Q: What does HISS give for BaO2 in Immm?
A: The computed energy band gap is 4.84 eV.

Task: estimate the PBEsol+DMFT result for SrPdAuSiGe in C2.
Answer: computed energy band gap 0.00 eV

Q: What does LDA give for elpasolite-type NaK2GaF6 in Fm-3m?
A: The computed energy band gap is 6.49 eV.

Q: What does HSE03 give for CaCu2Ga3 in P6/mmm?
A: The computed energy band gap is 0.00 eV.

Task: estimate the HSE06 result for Pb2HfNbO6 in R3m (remark: doubtful: a missing or small moment may come from starting with too little spin, or none).
Answer: computed energy band gap 0.00 eV

Task: estimate the HSE12s result for YZrSb in I4/mmm.
Answer: computed energy band gap 0.00 eV

Q: What does HSE06+D3(BJ) give for Hf3TiN4Br4 in Pm?
A: The computed energy band gap is 2.24 eV.

Task: estimate the PBEsol+D3(BJ) result for MgZnTe2 in P-4m2 ([001] axis strained uniaxially by +1.2%).
Answer: computed energy band gap 1.66 eV

Task: estimate the HISS result for VSn in I4/mmm.
Answer: computed energy band gap 0.00 eV

As measured, AgAlSe2 (I-42d) has a band gap of 2.5 eV.
Task: estimate the SCAN+rVV10 result for AgAlSe2 in R-3m.
Answer: computed energy band gap 1.31 eV

Task: estimate the vdW-DF2 result for RbScSnBr6 in P312.
Answer: computed energy band gap 2.53 eV

In experiments on Si (Fd-3m), the band gap is 1.1 eV (bulk).
Task: estimate the HISS result for Si in C2/m.
Answer: computed energy band gap 1.03 eV

Experimentally, unstrained SiO2 (hexagonal, P3121) has a band gap of 8.9 eV (direct).
Q: What does HISS give for SiO2 in I-42d (+3% strain along the [110] axis, no transverse cell relaxation)?
A: The computed energy band gap is 8.36 eV.

Task: estimate the HSE06 result for BaCuP in P-6m2.
Answer: computed energy band gap 0.61 eV

Q: What does HISS+SOC give for CaBiS3 in C2/m?
A: The computed energy band gap is 1.77 eV.

Task: estimate the HISS result for KLiCu2Br4 in I222 ([010] axis strained uniaxially by -0.5%).
Answer: computed energy band gap 4.03 eV